DFT results

[RPBE] Ni₂FeMn in P4/mmm, #123: magnetic moment = 0.0 Bohr magnetons per atom
[PBEsol] ordered Sn₀.₅Si₀.₅C₄ in P1, #1, P1 order with 80% unlike pairs: maximum zone-centre vibrational frequency of the computational cell = 1140 cm⁻¹, energy relative to the ordered Cm structure = 15.76 meV atom⁻¹
[HSE06@PBE] PbZnNCl in P3m1: calculated bandgap = 2.1 eV
[SevenNet-0 (machine-learned potential)] Ga₃LuO₆ in Cm, #8: ΔH_f = -2.3 eV per atom
[LDA] ordered W₀.₂₅Mo₀.₇₅Te₂ in Pmm2, #25 (remark: doubtful: it includes the strain energy of another functional's geometry): ΔH_f = -0.2 eV per atom
[r2SCAN] elemental tantalum (Ta) in Im3̄m, #229: V/N = 18 Å3/atom; vs lab value: volume = 18.06 Å³/atom (diffraction)
[r2SCAN] NbNH in Pmn2₁, #31: ρ_calc = 6.372 g/cm^3, average distance from each atom to its closest neighbor = 1.984 Å, lattice parameter along the a axis = 3.239 Å, b-axis length = 3.640 Å, unit-cell edge length c = 4.771 Å, average distance from the H site to its 2 nearest neighbors = 1.950 Å
[PBE] Sn3SiO8 in R-3, +2% uniaxial strain along [11-20]: effective mass of electrons = 0.15 m₀